orthorhombic SnAgScS$_{4}$ [Imma, no. 74] by HISS -> volume 22.1 Å³ per atom
triclinic C$_{7}$H$_{5}$Br$_{2}$NO$_{2}$ [P-1, no. 2], at a pressure of 4.5 GPa by r2SCAN+D3(BJ) -> volume 10.0 Å³ per atom; vs observed: C7H5Br2NO2 (P-1) at ambient pressure: volume = 12.35 Å³/atom (293 K, diffraction)
monoclinic ordered Hf$_{0.5}$Ti$_{0.5}$CoB$_{3}$ [C2/m, no. 12], at a pressure of 5 GPa by DFT (PBEsol) -> volume 8.4 Å³ per atom
triclinic CH$_{8}$N$_{4}$O$_{4}$Te [P-1, no. 2] by rVV10 -> volume 9.5 Å³ per atom
NiFe2Se4 [C2/m], -0.75% biaxial strain in the (001) plane by DFT (PBEsol) -> volume 15.4 Å³ per atom
rhombohedral ordered Cd$_{0.6}$Hg$_{0.4}$S$_{0.2}$Se$_{0.8}$ [R3m, no. 160], [0001] axis strained uniaxially by +2% by DFT (r2SCAN) -> volume 28.7 Å³ per atom
C10F8 [P21/c] by PET-OMat-S+D3(BJ) (machine-learned potential) -> volume 13.1 Å³ per atom; vs observed: volume = 11.76 Å³/atom (100 K, diffraction)
rhombohedral In$_{2}$Sr$_{3}$O$_{4}$Te$_{2}$ [R-3m, no. 166], at a pressure of 4.5 GPa by r2SCAN+D3(BJ) (remark: doubtful: it relaxed to a cell whose proportions differ from the given one's by over 8%) -> volume 18.9 Å³ per atom
In2Te [Cmcm], at 1 GPa by SevenNet-l3i5 (machine-learned potential) -> volume 31.0 Å³ per atom
orthorhombic Zn$_{2}$PdCu$_{3}$Ca [Fmm2, no. 42], -1.6% isotropic strain within the (001) plane by SevenNet-0 (machine-learned potential) -> volume 15.5 Å³ per atom
rhombohedral Sn$_{2}$NiMgO$_{6}$ [R3, no. 146] by SevenNet-l3i5 (machine-learned potential) -> volume 11.6 Å³ per atom
orthorhombic Ge$_{5}$Si$_{4}$C [Imm2, no. 44] by GFN1-xTB (tight binding) -> volume 20.2 Å³ per atom
hexagonal InSr$_{2}$ [P-62m, no. 189] by r2SCAN+SOC -> volume 40.2 Å³ per atom
trigonal Mo$_{2}$AgLuO$_{8}$ [P-3m1, no. 164], at a pressure of 10 GPa by PET-OMat-S (machine-learned potential) -> volume 14.7 Å³ per atom
W by DFT (r2SCAN) -> volume 15.9 Å³ per atom; vs observed: volume = 15.85 Å³/atom (diffraction)
tetragonal In$_{2}$Au [I4/mcm, no. 140] by DFT (r2SCAN) -> volume 22.2 Å³ per atom; vs observed: In2Au (Fm-3m): volume = 22.91 Å³/atom (diffraction)